SnSe2 (I-42d), on the lattice of GeSe2
functional: DFT-LDA
remark: doubtful: it relaxed to a cell whose proportions differ from the given one's by over 8%
calculated bandgap energy: 0.40 eV
lab value: unstrained SnSe2 (P-3m1): band gap = 1.0 eV

Ga₅P₂Sb₃ (I4̄m2, #119)
functional: HISS
calculated bandgap energy: 1.11 eV
lab value: GaP0.40Sb0.60 (alloy, zinc blende, F-43m): band gap = 1.04 eV (film, 300 K, spectroscopic ellipsometry)

NiPt (R3̄m, #166), +0.75% equibiaxial strain in (101̄0)
functional: PBEsol+DMFT
calculated bandgap energy: 0.00 eV
lab value: unstrained Pt0.5Ni0.5 (alloy, disordered fcc, Fm-3m): band gap = 0 eV (a metal, no gap)

HfNb4 (C2/m)
functional: HSEsol
calculated bandgap energy: 0.00 eV